First-principles data

Compound	Symmetry	Method	Remark	Result	experiment
vanadium dioxide (VO2)	C2/m, no. 12	DFT (r2SCAN)	-	formation energy from the elements -2.54 eV/atom	VO2 (P21/c): formation enthalpy -176 kcal/mol (298 K)
alpha-lithium nitride	-	DFT (r2SCAN)	-	total magnetic moment per atom 0.00 Bohr magnetons per atom	-
antimony sulfobromide (SbSBr)	Pmmn, no. 59	r2SCAN+D4	-	crystal density 4.47 g/cc	SbSBr (Pnma): density 4.94 g/cm³ (298 K, X-ray)
Fe4TaLu	F-43m, no. 216	DFT (r2SCAN)	-	mean atomic volume 14.5 A^3/atom	-
CoCaSi2O6 pyroxene	-	r2SCAN+U	-	mean atomic volume 11.1 A^3/atom	volume 11.09 Å³/atom (diffraction)
HgO2	Pbca	r2SCAN+rVV10	-	crystal density 8.86 g/cc; energy relative to competing phases 300 meV atom⁻¹; cohesion energy 2.17 eV/atom	-
MgBeMnO4	Pnma	r2SCAN+U	the magnetic order is undecided	maximum magnetic moment on an individual atom 2.64 μ_B; magnetic polarization J 0.55 T; energy change from FM to the most stable non-FM ordering 0.6 meV per magnetic atom	-
GaInCs2H4	P2_1/m, no. 11	DFT (r2SCAN)	-	energy relative to competing phases 18 meV atom⁻¹	-
Fr2GeH6	R3m, no. 160	hybrid DFT (HSE06)	-	theoretical VBM–CBM gap 3.58 eV	-
PTeO3F3	P2_1/c, no. 14	DFT (r2SCAN)	-	crystal density 3.68 g/cc; energy relative to competing phases -4 meV atom⁻¹; cohesion energy 4.25 eV/atom	-
CoCuK2F6	P4_2/mcm, no. 132	r2SCAN+U	-	total magnetic moment per atom 0.20 Bohr magnetons per atom	-
PtO2	P-31m	HSE06+D3	-	formation energy from the elements -0.34 eV/atom	PtO2 (phase not stated): formation enthalpy -134 kJ/mol (298 K)
V4SeS8I4	P4/nmm, no. 129	r2SCAN+rVV10	-	formation energy from the elements -0.74 eV/atom	-
FeMn5C3	Cm, no. 8	DFT (r2SCAN)	-	total magnetic moment per atom 1.65 Bohr magnetons per atom	-
InCa3	Fm-3m, no. 225	DFT (r2SCAN)	-	formation energy from the elements -0.28 eV/atom	-
YbAs2O4Cl	P21/c	the free ion's multiplets	-	300 K effective moment of the f-block ion in the free-ion limit 4.5 μ_B	-
Bi2CdO2Se2	P42/nmc	r2SCAN+rVV10	-	total magnetic moment per atom 0.00 Bohr magnetons per atom	-
Mo2Pa2O11	Cmm2, no. 35	DFT (r2SCAN)	-	total magnetic moment per atom 0.00 Bohr magnetons per atom	-
Pb3La3Ca2	P6_3/mcm, no. 193	DFT (r2SCAN)	-	formation energy from the elements -0.77 eV/atom	-
MoWKO6	F-43m, no. 216	DFT-PBE	-	modulus of elasticity in shear 122 GPa; modulus of elasticity in tension 305 GPa	-
RhNiCr	Cmmm, no. 65	DFT (r2SCAN)	-	formation energy from the elements -0.06 eV/atom	-
TaTcTe4	Pmmn	hybrid DFT (HSE06)	-	theoretical VBM–CBM gap 0.76 eV	-
UAsTe	I4/mmm, no. 139	r2SCAN+rVV10	the magnetic order is undecided	total magnetic moment per atom 0.00 Bohr magnetons per atom	saturation moment per atom 0.43 μB (magnetization)
PdCoCs2F6	Fm-3m, no. 225	r2SCAN+U	-	crystal density 5.70 g/cc; energy relative to competing phases 15 meV atom⁻¹	-